- Si<sub>0.5</sub>Ge<sub>0.5</sub>(100)-(2×1) slab with one H adsorbed on each atom of the surface dimers, reaction Si-H* + PCl3 → Si-Cl* + PHCl2, surface cell area 1.22 nm²: r2SCAN+rVV10 (remark: one random arrangement of the alloy; the saddle covers only part of the step) Si–Cl separation at the saddle point for the bond that forms 3.51 angstrom, P–H separation at the saddle point for the bond that forms 1.72 angstrom, d<sub>TS</sub>(Si–H) of the bond cleaved in the reaction 1.58 angstrom, lower bound on the magnitude of the imaginary vibrational frequency at the transition state 69 cm⁻¹
- gas-phase ion-pair dissociation e⁻ + CH<sub>2</sub>ClCH<sub>2</sub>Cl → CH<sub>2</sub>ClCH<sub>2</sub>⁺ (rearranged) + Cl⁻ + e⁻, parent molecule: 1,2-dichloroethane: PBE0-D3(BJ)//ωB97X-D3(BJ) (remark: not checked against measurements) reaction threshold energy from thermochemistry at 0 K 7.65 eV
- In-Zn-O in the amorphous phase (In:Zn at. ratio 2:1), In atom (bonded to 6 O; 3.61 Å from the defect) at interstitial H (charge +1; as a hydroxyl; nearest metals In at 2.6 Å, Zn at 2.6 Å, In at 2.7 Å, In at 3.1 Å and In at 3.2 Å): HSE06 on r2SCAN geometries (remark: such values missed their lab check, which had only other elements; a learned potential made the glass; includes a lasting rearrangement of the glass) ¹¹⁵In nuclear quadrupole coupling constant (C_Q) 157 MHz
- a-Si<sub>3</sub>N<sub>4</sub> with 4.3 NH<sub>2</sub>/nm² and 4.3 NH/nm², reaction N-H* + Ru(dmpd)2 → N-Ru(dmpd)* + Hdmpd (Ru(dmpd)2 = bis(2,4-dimethylpentadienyl)ruthenium) at a full inhibitor layer of acetic acid (bound by AcOH + NH2* → C2H3O2* + NH3; 4.3 per nm²), surface cell area 1.16 nm²: r2SCAN+rVV10 (remark: not checked against measurements; a spectator ligand has slipped on or left its metal; its edge-sharing tetrahedra may be unusually reactive; one patch of a glass that a learned potential made; the slab has a lower form) final-state energy with products adsorbed, relative to reactants at infinite separation 2.16 eV
- 4H-SiC(0001), with one H on each top Si atom, band of the rock of CH3 bonded to Si (the highest in wavenumber of 3 such; 3 modes per cell) at the reacting site after the step Si-H* + SiMe3(NMe2) → Si-SiMe3* + HNMe2, 1.0 nm² cell: r2SCAN+rVV10 (remark: not checked against measurements; the product may have lower forms) out-of-plane IR intensity per cell 50 km/mol
- H<sub>3</sub>PO<sub>4</sub>-mediated Si–N bond cleavage in the Si(NH<sub>2</sub>)<sub>2</sub>F-N(SiH<sub>3</sub>)<sub>2</sub> cluster model of SiN_x in water, plus 3 explicit H2O, etchant conc. 1 M, proceeding associatively: ωB97M-V/SMD//B3LYP-D4 (remark: this method missed its lab check) electronic energy of the post-reactive complex measured from the reactants at infinite separation -168.1 kJ/mol
- gas-phase dissociative ionization e⁻ + Ta(NtBu)(NMe2) → Ta(NMe2)⁺ + NtBu + 2 e⁻: r2SCAN-D4//ωB97X-D3(BJ) (remark: not checked against measurements; a ground state's spin is unsure) reaction threshold energy from thermochemistry at 0 K 12.13 eV
- CuAu-I Ga<sub>0.5</sub>Al<sub>0.5</sub>As, Sn atom occupying an Al lattice site, ordered phase of the alloy: hybrid DFT (HSE06) (remark: this method missed its lab check) upper limit of the stable charge-state range 1 e, minimum stable charge q<sub>min</sub> 0.00 e
- MeOH adsorbed on fluorinated monoclinic ZrO2(-111), with 18.0 F per nm², 0.75 intact molecules per nm²: r2SCAN+rVV10 (remark: not checked against measurements; the surface is metastable, as it has a lower form; a bond of the surface opens) energy of adsorption, negative when adsorption is favorable -1.28 eV
- isolated Ca atom dissolved in a-SiOₓ of composition x = 1.5, averaged over the lowest-energy site in each cell: HSE06 on r2SCAN geometries (remark: not checked against measurements; the glass is a bond-switching model) transition level ε(+2/+1) measured from the VBM 2.01 eV
- a 4-atom Mn cluster on monolayer WS2, unreacted with the surface: r2SCAN+rVV10 (remark: this method missed its lab check) energy of the heaped or upright form less the flat-lying form -0.30 eV
- gaseous P(NMe2), name: (dimethylamido)phosphorus: ωB97M-V//ωB97X-D3(BJ) (remark: not checked against measurements) ionization energy without geometry relaxation 6.95 eV, first adiabatic ionization energy 6.88 eV, vertical first electron affinity 0.39 eV, adiabatic electron affinity (AEA) 0.57 eV, vertical detachment energy of the anion 0.80 eV
- fcc La (space group Fm-3m, cubic), at the r2SCAN equilibrium geometry: r2SCAN+SOC (remark: the structure isn't fully relaxed; the lattice has imaginary phonons at 295 K in one or more functionals) Sharvin conductance per unit area through the (001) plane 0.920 ×10¹⁵ S/m², Sharvin conductance per unit area through the (110) plane 0.905 ×10¹⁵ S/m², Sharvin conductance per unit area through the (111) plane 0.924 ×10¹⁵ S/m²
- splitting of an adsorbed CCCC molecule into 2 C2 adspecies on Ni/Si-terminated NiSi(111): optB88-vdW//rev-vdW-DF2 (remark: the same calculation in rev-vdW-DF2 missed its lab check; the saddle has no imaginary mode on a rigid slab) reaction barrier measured from the adsorbed reactant 1.51 eV
- clean Mo(110) compared with amorphous SiO<sub>2</sub> with an OH density of 4.1 nm⁻², initial uptake of HfCl4 after the inhibitor acetic acid (100 Pa; a full layer wherever it stays), precursor supplied at 10 Pa: transition-state theory on r2SCAN+rVV10 (no better than guessing on published processes) (remark: this method missed its lab check on sticking probabilities; first steps on ideal surfaces, not a film's selectivity; one patch of a glass that a learned potential made; the limits are for a further step that takes 1 s or no time; the slab has a lower form; this approach missed its lab check on selectivity; uptake on SiO2 may be too low) lower bound on the uptake rate on Mo(110) relative to that on SiO<sub>2</sub> at 150 °C, as log10 0.0, upper end of the range of log10(rate on Mo(110) / rate on SiO<sub>2</sub>) for uptake at 150 °C 2.5
- HN(CH<sub>3</sub>)<sub>2</sub>* → N(CH<sub>3</sub>)<sub>2</sub>* + H* on the Si-terminated tetragonal WSi<sub>2</sub>(112) surface: harmonic transition-state theory on RPBE//rev-vdW-DF2 log10 of the forward rate constant in s⁻¹ at 200 °C 4.1, log10 of the forward rate constant in s⁻¹ at 300 °C 5.7, log10 of the forward rate constant in s⁻¹ at 400 °C 6.8, common logarithm of the rate constant of the back reaction in s⁻¹ per site, at 300 °C and unit coverages -1.0, log10 of the reactive sticking probability at 300 °C -6.0
- oxygen interstitial (O_i) in amorphous InGaZnO<sub>4</sub>, at a site where it rests at charge 0 as a peroxide ion, with O bonded to Ga at 2.00 Å, Zn at 2.28 Å, and O bonded to Ga at 1.93 Å, Zn at 2.14 Å, In at 2.43 Å: DD-PBE0 (remark: a learned potential made the glass; not checked against measurements, and a related check on crystals missed; one site in one model; includes a lasting rearrangement of the glass) transition level ε(0/−2) measured down from the CBM 1.23 eV, transition level ε(0/−2) measured from the VBM 2.07 eV
- [Bi(C<sub>2</sub>H<sub>5</sub>NO<sub>2</sub>)(OH)(H<sub>2</sub>O)<sub>3</sub>]²⁺ in aqueous solution, distorted pentagonal pyramidal, singlet, ligand bound by 2 carboxyl O, protonated at amine N; ligand, in any protonation state: glycinate: ωB97M-V/SMD//B3LYP-D4 with no outer waters highest occupied molecular orbital (HOMO) energy -10.741 eV, E<sub>LUMO</sub> (possibly a diffuse state) 0.558 eV, gas-to-solution transfer energy (continuum solvent model) -868.0 kJ/mol, dipole moment μ about the centre of mass 14.94 D
- amorphous SiBCN with 8% H (modelled as Si28B24N54C8H10), reaction Si-N + HF → Si-F + H-N of one molecule with one Si-N bond, at one 1.8 Å bond picked for a low transition state, with the attacked Si bonded to 3 N and 1 C, and the leaving N to 3 Si at angles of 100° and 107° to the bond: r2SCAN on r2SCAN+rVV10 geometries (remark: the same calculation in r2SCAN+rVV10 missed its lab check on reaction energies; the glass is a bond-switching model; this glass's gap and easiest reactions may be those of defects; the attacked bond doesn't fully break) reaction energy ΔE referenced to the isolated molecule and the bare glass, negative if favorable -0.84 eV
- Pd<sub>3</sub>B (space group Pnma, orthorhombic): rev-vdW-DF2 average volume per atom 12.8 Å³/atom [lab value: volume = 12.49 Å³/atom (diffraction)]
- Rh(111) + 8.0 H/nm² (adsorbed on the bare surface), 0.75 nm² supercell: r2SCAN+rVV10 (remark: its electronic state is in doubt; r2SCAN+rVV10's magnetism here may be an artefact) average Bader charge of added H at an fcc hollow site, bonded to 3 Rh -0.17 e, ⟨d(H–Rh)⟩ for added H with 3-fold Rh coordination in an fcc hollow 1.838 angstrom
- MoO(OH)F2 adsorbed on Mo(110): rev-vdW-DF2 (remark: this method missed its lab check) formation energy relative to Mo(s), HF(g), H<sub>2</sub>O(g) and H<sub>2</sub>(g) -4.18 eV
- CdF2(111), reaction Cd* + 2 F* → Cd vacancy + CdF2(g) at a top Cd atom (originally bonded to 7 F), 1.50 nm² cell: HSE06-D3(BJ)//r2SCAN+rVV10 (remark: not checked against measurements) desorption energy (E<sub>des</sub>) of the etch product 4.23 eV
- hydrogenated a-SiCN containing 39 atom % H (Si<sub>36</sub>N<sub>22</sub>C<sub>28</sub>H<sub>54</sub> supercell), reaction Si-N + HBr → Si-Br + H-N of one molecule with one Si-N bond, at one 1.77 Å bond picked for a low transition state, with the attacked Si bonded to 1 H, 1 N and 2 C, and the leaving N to 1 H and 2 Si at angles of 114° and 121° to the bond: transition-state theory on r2SCAN+rVV10 (remark: not checked against measurements; the glass is a bond-switching model; may be several orders of magnitude too high; the highest of 2 saddles; no tunnelling or back reaction) log10(k/s⁻¹) at 25 °C, with the molecule already next to the bond 5.7, log10 of the number of reactions per bond per second at 25 °C when equilibrated with the gas at 1 bar 5.5